Simulation summary

| crystal | space group | case | theory | V/N [Å³ per atom] | experimental value |
|---|---|---|---|---|---|
| LaRuPtSi2 | P4/nmm | - | GGA-PBEsol | 17.5 | - |
| Mn14CrCo | P4/mmm | - | r²SCAN | 10.5 | - |
| monoclinic TiSnPt2S8 | P2/m | - | rVV10 | 20.4 | - |
| tetragonal Pb2SnHf3O9 | P4/mmm | - | GGA-PBEsol | 13.8 | - |
| AuNi2Sn3 | P63/mmc | - | GGA-PBEsol | 18.4 | - |
| orthorhombic InAl2GaP3Sb | Imm2 | - | r²SCAN | 23.7 | - |
| NbTa5Mo6 | Immm | at 6 GPa | r²SCAN | 16.2 | - |
| cubic CoAgAl2 | Fm-3m | at 10 GPa | AM05 | 12.7 | - |
| hexagonal KGeP | P63mc | - | PET-MAD-S 1.6 (machine-learned potential) | 25.2 | - |
| tetragonal Ni2Al3 | I4/mmm | +2.4% uniaxial strain along [100] | GGA-PBEsol | 12.5 | - |
| C10H14N4NiO10 | P-1 | - | rVV10 | 9.4 | volume = 9.80 Å³/atom (296 K, diffraction) |
| Ba7Sc3N2 | I4/mmm | - | GGA-PBEsol | 38.1 | - |
| trigonal SrMnTeO6 | P312 | - | r²SCAN | 13.4 | - |
| Pd3ZnO6 | Cmmm | -0.5% uniaxial strain along [010] | GGA-PBEsol | 10.8 | - |
| CoCu2 | P-3m1 | - | EAM (force field) | 11.6 | - |
| tetragonal Fe4Co2SiGe | P-4m2 | - | GGA-PBEsol | 10.9 | - |